Computed values

CHGNet 0.3.0 (machine-learned potential) predicts that cubic BP has a volume of 11.7 Å³/atom. As measured, it has a volume of 11.68 Å³/atom (diffraction). MACE-MPA-0 (machine-learned potential) gives Ti4CoNi3Si4 (space group Pm) ((001) plane strained biaxially by -2%) a volume of 12.9 Å³/atom. PBE+U gives Mg4V2O7 (space group Cmce) a volume of 10.7 Å³/atom. DFT (PBEsol) gives cubic perovskite SrFeO3 a volume of 10.9 Å³/atom. DFT (PBEsol) predicts that Cr2VWMn4 (space group R-3m) ((0001) plane strained biaxially by +1.5%) has a volume of 11.7 Å³/atom. MACE-MPA-0 (machine-learned potential) gives Fe5Pt3Ni2 (space group P2/m) a volume of 13.1 Å³/atom. vdW-DF-C09 gives VMoO5 (space group I4mm) a volume of 16.4 Å³/atom. Experiment gives VMoO5 (P4/n) a volume of 13.30 Å³/atom (diffraction). DFT (PBE) predicts that NbTaAl6 (space group C2/m) (-2% biaxial strain in the (001) plane) has a volume of 15.5 Å³/atom. PET-OMAD-S (machine-learned potential) predicts that AgCu2Sn (space group P-6m2) ((0001) plane strained biaxially by -0.8%) has a volume of 17.2 Å³/atom. MACE-MPA-0 (machine-learned potential) gives eta-AuSn4 (space group Ccce) ((001) plane strained biaxially by +0.5%) a volume of 26.3 Å³/atom. In the lab, unstrained AuSn4 (Aea2) shows a volume of 24.84 Å³/atom (diffraction). PET-OMAD-S (machine-learned potential) predicts that Ga4Al2N5P (space group P3m1) (-1.2% biaxial strain in the (0001) plane) has a volume of 12.0 Å³/atom. DFT (PBEsol) gives Ti8CN3 (space group C222) ((001) plane strained biaxially by +1.2%) a volume of 12.7 Å³/atom. PET-OMAD-S (machine-learned potential) gives Ag2F (space group P-3m1) a volume of 14.3 Å³/atom. In experiments on it, the volume is 14.56 Å³/atom (diffraction). DFT (PBEsol) predicts that B1 TiC has a volume of 9.9 Å³/atom. When it is measured, the volume is 10.13 Å³/atom (diffraction). DFT (LDA) gives Hf3Nb3CrN7 (space group Cm) a volume of 10.5 Å³/atom. PET-OMAD-S (machine-learned potential) predicts that SnWO5 (space group Pmn21) has a volume of 14.1 Å³/atom. DFT (PBE) gives NbW3CrN5 (space group P3m1) ((0001) plane strained biaxially by -1.5%) a volume of 9.9 Å³/atom. DFT (LDA) gives ordered RuGe0.25Si0.75 (space group R3) a volume of 13.0 Å³/atom. AM05 gives Zn2AsBr (space group R3m) a volume of 26.4 Å³/atom. DFT (PBE) predicts that rutile HfO2 ((001) plane strained biaxially by -1%) has a volume of 12.5 Å³/atom. In the lab, unstrained HfO2 (P21/c) shows a volume of 11.53 Å³/atom (diffraction). MACE-MPA-0 (machine-learned potential) predicts that wurtzite LiCl has a volume of 21.5 Å³/atom. Experimentally, LiCl (Fm-3m) has a volume of 17.00 Å³/atom (diffraction). rVV10 predicts that InB2N3 (space group R32) has a volume of 14.3 Å³/atom. DFT (r2SCAN) gives ordered PtNiSi0.5Ge1.5 (space group Pm) a volume of 14.6 Å³/atom. PET-OMat-S (machine-learned potential) predicts that ZrTaCoSi2 (space group I-4m2) (-3% biaxial strain in the (001) plane) has a volume of 15.2 Å³/atom. DFT (PBEsol) gives rutile VO2 (space group P42/mnm) a volume of 9.6 Å³/atom. In the lab, VO2 (P42/mnm) shows a volume of 9.77 Å³/atom (diffraction). DFT (PBEsol) gives SnGeSi4 (space group Imm2) ((001) plane strained biaxially by -0.75%) a volume of 22.4 Å³/atom. PBE+U gives CaFe4O7 (space group C2/c) a volume of 14.8 Å³/atom. PET-OMat-S (machine-learned potential) predicts that ordered SrHf0.5Ti0.5O3 (space group I4/m) ((001) plane strained biaxially by +2.4%) has a volume of 13.5 Å³/atom. DFT (PBEsol) predicts that Cd3In (space group R-3m) has a volume of 22.2 Å³/atom. DFT (PBE) predicts that CaInCo2Al8 (space group Cmmm) has a volume of 18.3 Å³/atom. DFT (PBE) predicts that BiScO3 (space group R3c) has a volume of 14.1 Å³/atom. When BiScO3 (C2) is measured, the volume is 13.73 Å³/atom (diffraction). SevenNet-l3i5 (machine-learned potential) predicts that NaSb (space group P63/mmc) (initial structure: wurtzite) has a volume of 42.4 Å³/atom. Measurements on NaSb (P21/c) find a volume of 29.80 Å³/atom (diffraction).